DFT results

r²SCAN gives Cr2NbWN4 [#156] (+0.8% biaxial strain in the (0001) plane) a lattice constant a of 3.183 angstrom, a length of lattice vector c of 10.34 angstrom, a ρ_calc of 7.999 g/cm3, a nearest-neighbor distance averaged over all atoms of 1.922 angstrom, a d_min(W–first shell) of 1.995 angstrom and a longest W bond length in the first coordination shell of 2.145 angstrom.

r2SCAN+D3(BJ) predicts that AgNCO [#63] (at 8 GPa) has a lattice constant a of 3.058 angstrom, a cell length b of 11.17 angstrom, a length of lattice vector c of 5.613 angstrom, a ρ_calc of 5.192 g/cm3, a nearest-neighbor distance averaged over all atoms of 1.429 angstrom and a d_min(O–first shell) of 1.240 angstrom. In the lab, AgNCO (Cmcm) shows a = 3.88, b = 10.752, c = 5.804 Å (crystal structure redetermination, on the paper's own axes). In the lab, AgNCO (orthorhombic, Cmcm) at ambient pressure shows a density of 4.107 g/cm³ (single crystal, X-ray density, X-ray diffraction).

r2SCAN+rVV10 predicts that Ni2SSe2 [#166] (at 6 GPa) has a lattice constant a of 3.405 angstrom, a length of lattice vector c of 22.33 angstrom, a ρ_calc of 6.830 g/cm3, a nearest-neighbor distance averaged over all atoms of 2.333 angstrom, a d_min(S–first shell) of 2.400 angstrom and a longest S bond length in the first coordination shell of 2.400 angstrom.

HSE06+D3 predicts that C14H14N4O6 [#2] (-1.2% uniaxial strain along [010]) has a lattice constant a of 3.779 angstrom, a cell length b of 7.338 angstrom, a length of lattice vector c of 12.38 angstrom, a ρ_calc of 1.633 g/cm3, a nearest-neighbor distance averaged over all atoms of 1.134 angstrom and a d_min(O–first shell) of 1.240 angstrom. Experiment gives C14H14N4O6 (P-1) a = 3.671, b = 7.603, c = 12.478 Å (single crystal, 100 K, single-crystal X-ray diffraction, on the paper's own axes).

HSE06 gives SrGaTaO5 [#15] a lattice constant a of 6.963 angstrom, a cell length b of 9.243 angstrom, a length of lattice vector c of 7.507 angstrom, a ρ_calc of 6.319 g/cm3, a nearest-neighbor distance averaged over all atoms of 1.952 angstrom and a lattice parameter β (conventional cell) of 114.5 degrees.

r²SCAN predicts that Pb3CdS4 [P4/mmm] (P4mm order) has a lattice constant a of 4.168 angstrom, a length of lattice vector c of 11.63 angstrom, a ρ_calc of 7.088 g/cm3 and a nearest-neighbor distance averaged over all atoms of 2.792 angstrom.

HSE06+D3 predicts that C5H6N2O4 [P-1] (at 3 GPa) has a lattice constant a of 3.393 angstrom, a cell length b of 9.539 angstrom, a length of lattice vector c of 9.762 angstrom, a ρ_calc of 1.869 g/cm3, a nearest-neighbor distance averaged over all atoms of 1.103 angstrom and a d_min(C–first shell) of 1.072 angstrom.

r²SCAN predicts that NiAs-type IrSn (-1.5% biaxial strain in the (11-20) plane) has a lattice constant a of 3.967 angstrom, a length of lattice vector c of 5.558 angstrom, a ρ_calc of 13.41 g/cm3, a nearest-neighbor distance averaged over all atoms of 2.690 angstrom, a d_min(Ir–first shell) of 2.690 angstrom and a longest Ir bond length in the first coordination shell of 2.779 angstrom. In the lab, unstrained IrSn (B8_1, P63/mmc) shows a = 3.98 Å.

r²SCAN gives Ba2TiTaO6 [#225] a lattice constant a of 8.108 angstrom, a ρ_calc of 7.471 g/cm3, a nearest-neighbor distance averaged over all atoms of 2.191 angstrom, a d_min(Ti–first shell) of 2.033 angstrom and a longest Ti bond length in the first coordination shell of 2.033 angstrom.

r²SCAN gives Y2Mn3CoSi4 [#115] a lattice constant a of 3.890 angstrom, a length of lattice vector c of 10.31 angstrom, a ρ_calc of 5.470 g/cm3 and a nearest-neighbor distance averaged over all atoms of 2.496 angstrom.

r2SCAN+D3(BJ) gives SnH2F2 [#15] (remark: doubtful) a lattice constant a of 8.333 angstrom, a cell length b of 4.443 angstrom and a ⟨dNN⟩ (Sn site, 4-fold coordination) of 1.881 angstrom.

HSE06 gives NaClF [#139] a lattice constant a of 3.370 angstrom, a length of lattice vector c of 18.80 angstrom, a ρ_calc of 2.408 g/cm3 and a nearest-neighbor distance averaged over all atoms of 2.189 angstrom.